Simulation summary

MgHg2ZnSe4 (Ama2) by DFT-r2SCAN → average electron effective mass 0.08 mₑ
Co3W (Pm-3n), no spin by DFT-PBEsol → mean atomic volume 11.5 Å³ per atom [expt.: Co3W (P63/mmc): volume = 11.69 Å³/atom (diffraction)]
Zr4N3O (Cmmm) by DFT-r2SCAN → a-axis lattice constant 6.491 angstrom, lattice parameter b 9.193 angstrom, lattice constant c 3.249 angstrom, D_calc 7.244 g/cm^3, avg. NN distance rNN 2.259 angstrom
TiAl2N3 (Cmmm) by r2SCAN+SOC → mean atomic volume 8.8 Å³ per atom